Simulation summary

Na2PdSe2 (No. 36) by G0W0 with spin-orbit coupling -> calculated electronic band gap 1.74 eV
FeCo2Ni2Al3 (No. 69) by r2SCAN -> total magnetic moment per atom 0.76 Bohr magnetons per atom
NiBeSi (No. 62), without spin polarization by PBE -> bulk modulus B0 167 GPa
MnBO3 (No. 148) by r2SCAN+U -> volumetric mass density 4.12 g/cc
MnB (I41/amd) by PBE -> total magnetic moment per atom 0.83 Bohr magnetons per atom [experiment: MnB (Pnma): saturation moment per atom 0.92 μB (10 K, vibrating sample magnetometry)]
BiNp2O2 (No. 139) by PBE -> cell volume per atom 20.2 Å3/atom
SrRu2O6 (No. 12) by r2SCAN -> maximum local magnetic moment 1.27 μ_B, saturation magnetization 0.00 T, energy change from FM to the most stable non-FM ordering -112 meV per magnetic atom [experiment: SrRu2O6 (P-31m): ordered moment 1.425 μB (for Ru, 7.5 K, neutron powder diffraction)]
NaRh2H7 (No. 65) by r2SCAN -> total magnetic moment per atom 0.00 Bohr magnetons per atom
LiFeSiO4 (No. 7) by PBE -> ΔEf -2.08 eV atom⁻¹
Ti2CO (No. 141) by r2SCAN -> total magnetic moment per atom 0.00 Bohr magnetons per atom
CuCrCl4 (No. 123) by r2SCAN with spin-orbit coupling, self-consistent -> K (self-consistent r2SCAN+SOC) -0.11 MJ/m³, self-consistent r2SCAN magnetic anisotropy energy per magnetic atom -0.134 meV
scheelite GdNbO4 by r2SCAN+rVV10 -> volumetric mass density 6.88 g/cc, decomposition energy ΔEd (compound minus competing phases) -113 meV atom⁻¹, cohesive energy (E_coh) 7.21 eV atom⁻¹